DFT results

B19 PtV, at 10 gigapascals
functional: PBEsol
mean atomic volume: 13.4 Å³/atom
experimental value: PtV (P4/mmm) at ambient pressure: volume = 14.08 Å³/atom (diffraction)

IrAgCu2Al4 (P3m1), +1.6% uniaxial strain along [0001]
functional: MACE-MPA-0 (machine-learned potential)
mean atomic volume: 15.4 Å³/atom

rhombohedral AuIn4Sb5 (R-3m)
functional: r2SCAN
mean atomic volume: 27.2 Å³/atom

hexagonal tungsten diselenide (P-6m2), under biaxial strain of +1.5% in the (0001) plane
functional: r2SCAN+D3(BJ)
mean atomic volume: 21.7 Å³/atom
experimental value: unstrained WSe2 (P63/mmc): volume = 20.15 Å³/atom (diffraction)

tetragonal Al2NiCo (I4/mmm)
functional: EAM (force field)
mean atomic volume: 13.2 Å³/atom

tetragonal AlAgCo2 (P4/mmm)
functional: HSE06
remark: doubtful: it relaxed to a cell whose proportions differ from the given one's by over 8%
mean atomic volume: 13.8 Å³/atom

PbCdSe2 (P3m1), at 4 GPa
functional: HSE06
mean atomic volume: 30.8 Å³/atom

rhombohedral ScSbY2O6 (R3)
functional: MACE-MPA-0 (machine-learned potential)
mean atomic volume: 14.2 Å³/atom